DFT results

* TiO2:Be (rutile, 1 Be_Ti + 1 V_O in 12 f.u.), lowest arrangement found, stress-free, space group P1, the ideal rutile cell's axes a ≤ b: DFT-PBEsol (remark: not checked against measurements) cell length a 4.610 Å, b lattice parameter 4.617 Å, c 2.926 Å, formula unit volume Vfu 31.13 Å^3, maximum deviation of the cell angles from 90° 1.0 °
* orthorhombic nickel monosilicide (Pmmn), axes a < b < c: DFT-PBEsol a-axis length 2.951 Å, b-axis lattice constant 3.276 Å, c 4.674 Å; vs experiment: a = 3.021 Å (synchrotron powder XRD, on the paper's own axes)
* Pca2₁ Hf0.5Zr0.5O2 with an uncompensated oxygen-vacancy concentration of 1.56% of the O sublattice, (001) film at -2% biaxial strain, one quasi-random Hf16Zr16O63 cell: DFT-PBEsol (remark: not checked against measurements) a-axis lattice parameter 5.136 Å, unit-cell parameter b 4.934 Å, lattice parameter c 5.119 Å
* polar orthorhombic (Pca21) Hf0.5Zr0.5O2 with Ca on 6.25% of the cation sites and Nb on 12.5% of the cation sites, stress-free, one quasi-random Hf13Zr13Nb4Ca2O64 cell: hybrid DFT (HSE06) (remark: not checked against measurements) a-axis lattice parameter 5.266 Å, unit-cell parameter b 5.039 Å, lattice parameter c 5.080 Å